Computed values

ZnBe<sub>2</sub>S<sub>3</sub> (#36)
functional: r2SCAN+rVV10
bulk elastic modulus: 92 GPa

InOCl (#59)
functional: rev-vdW-DF2
density: 4.64 g/cm3
formation energy with respect to competing phases: -5 meV per atom
experimental value: density = 4.64 g/cm³

K2Ba5S2 (P-3m1)
functional: r2SCAN+rVV10
E<sub>form</sub>: -1.05 eV/atom

BaCrO4 (I41/a)
functional: DFT-HSE06
theoretical bandgap energy: 4.07 eV
experimental value: BaCrO4 (Pnma): band gap = 2.63 eV (powder, UV-visible diffuse reflectance)

Sr<sub>2</sub>Cu<sub>2</sub>BN<sub>3</sub> (#123)
functional: a learned potential, on a structure that the potential relaxed and DFT didn't
MLIP-relaxed volume (no DFT relaxation): 16.15 Å3/atom
energy of formation ΔE<sub>f</sub> from a machine-learned interatomic potential at the geometry optimized with that potential rather than DFT: -0.700 eV/atom
machine-learned force field energy above the hull of competing phases (MLFF-optimised geometry, not optimised by DFT): 74 meV per atom

RbNbMo<sub>2</sub>Se<sub>6</sub> (#189)
functional: DFT-HSE06
theoretical minimum direct band gap: 1.41 eV

Rb<sub>4</sub>NaSnWO<sub>3</sub>F<sub>9</sub> (#160), (11-20)-oriented surface
functional: DFT-r2SCAN
γ<sub>surf</sub>: 0.40 J/m^2

LiNbO2 (P-6m2)
functional: DFT-HSE06
theoretical minimum direct band gap: 2.23 eV
theoretical energy gap including spin-orbit interaction: 2.16 eV

Co<sub>7</sub>Al<sub>3</sub> (#12)
functional: r2SCAN, from the Fermi surface
directionally averaged Drude plasma energy: 5.40 eV

Si<sub>8</sub>BC<sub>6</sub>N (#111)
functional: DFT-r2SCAN
mean atomic volume: 10.5 Å3/atom

ScZr5Ru8Bi2 (P4/mmm), (101) surface
functional: r2SCAN+rVV10
γ<sub>surf</sub>: 1.94 J/m^2

TiNiZn<sub>2</sub> (#225)
functional: DFT-r2SCAN
bulk elastic modulus: 147 GPa

KRh<sub>6</sub>Ga<sub>4</sub>Te<sub>2</sub> (#123)
functional: r2SCAN+rVV10
mean atomic volume: 18.0 Å3/atom

Cu<sub>16</sub>Zn<sub>8</sub>TiSi<sub>7</sub>Te<sub>16</sub>S<sub>16</sub> (#3)
functional: r2SCANh
theoretical bandgap energy: 1.46 eV

MoReB (Fmmm)
functional: DFT-r2SCAN
G: 174 GPa
tensile modulus: 448 GPa

Ge4Te5 (P-3m1), (0001) surface
functional: r2SCAN+rVV10
γ<sub>surf</sub>: 0.18 J/m^2